As measured, SiO2 (P42/mnm) has a volume of 7.75 Å³/atom (diffraction). HSE06 hybrid DFT predicts that stishovite (SiO2) (P42/mnm) has a mean atomic volume of 7.8 Å3/atom.
r2SCAN meta-GGA gives SmPd4Au5 (P4/m) a r2SCAN electron-phonon resistivity at 300 K in the lowest-resistivity direction of 11.22 micro-ohm cm, a maximum-to-minimum directional resistivity ratio from the r²SCAN functional of 1.53, a Ziman resistivity ρ_e-ph at T = 77 K (r²SCAN) of 3.00 micro-ohm cm, a r2SCAN relative temperature coefficient of the electron-phonon resistivity, d(ln ρ)/dT, at 300 K of 0.345 % per K, a τ_Drude (300 K, r2SCAN) of 24.4 fs and a r2SCAN plasma frequency of 3.71 eV.
DFT (PBEsol) gives CaScAu2 (Fm-3m) an incompressibility of 86 GPa.
a thermal average over PBEsol's bands (fitted to HSE06's) predicts that cubic SnO2 (Pa-3) has a conductivity effective mass of holes from the HSE06 band structure of 2.476 m_0.
r2SCAN meta-GGA gives θ-CuGa2 (P4/mmm) (spin-orbit: if heavy) a minimum over directions of the phonon-limited resistivity ρ at 300 K (r2SCAN, with SOC correction if any) of 6.56 micro-ohm cm, a r2SCAN electrical resistivity anisotropy ratio (max/min, including any SOC correction) of 1.45, a phonon-limited resistivity at 77 K from the Ziman formula (r2SCAN, including any spin-orbit correction) of 1.30 micro-ohm cm, a d ln ρ_e-ph/dT at T = 300 K (r2SCAN, SOC-corrected where applicable) of 0.354 % per K, an electron Drude lifetime τ_D at T = 300 K from r2SCAN, with spin–orbit correction if any of 10.7 fs and a Drude plasma frequency from r2SCAN, SOC-corrected where applicable of 7.91 eV.
r2SCAN+rVV10 gives Dy6MgSc2HfS14 (P2/m) a shear modulus of elasticity of 38 GPa and an elastic modulus of 96 GPa.
r2SCAN meta-GGA predicts that BaNi3O6 (C2/m) has a site magnetic moment (max.) of 1.60 μB, a saturation magnetisation μ_0M_s of 0.00 T and an energy of the lowest non-ferromagnetic order relative to the ferromagnetic state of -7 meV per magnetic atom.
r2SCAN meta-GGA gives AgCdVO4 (Pnma) a crystallographic density D_x of 5.94 g cm⁻³, an energy relative to the most stable decomposition products of -22 meV/atom and an atomisation energy per atom of 4.61 eV/atom.
HSE06 hybrid DFT predicts that GaSbO4 (Cmmm) has a theoretical minimum direct band gap of 3.05 eV and a theoretical band gap in the presence of spin-orbit coupling of 3.06 eV.
r2SCAN+rVV10 predicts that CsBaAsSe4(210) (Pnma) has a γ_surf of 0.26 J/m².
r2SCAN meta-GGA gives the (001) surface of IrSiS (P21/c) a γ_surf of 1.11 J/m².
r2SCAN+rVV10 gives In3AsSe3 (Cm) (remark: without LO-TO splitting) a highest-frequency Γ mode without LO–TO splitting of 241 1/cm.
r2SCAN meta-GGA predicts that the (010) surface of BaSr2Ge3O9 (P-1) has a γ_surf of 0.41 J/m².
r2SCAN meta-GGA predicts that NaCuMgSiS4(230) (Pc) (remark: perhaps lowered by a distortion) has a γ_surf of 0.43 J/m².
DFT (PBEsol) gives BaPt3Si (P4mm) a shear modulus of elasticity of 55 GPa and an elastic modulus of 145 GPa.
In experiments on Cs2GeO3 (P21/c), the volume is 22.51 Å³/atom (diffraction). r2SCAN meta-GGA gives Cs2GeO3 (P63) a mean atomic volume of 25.3 Å3/atom.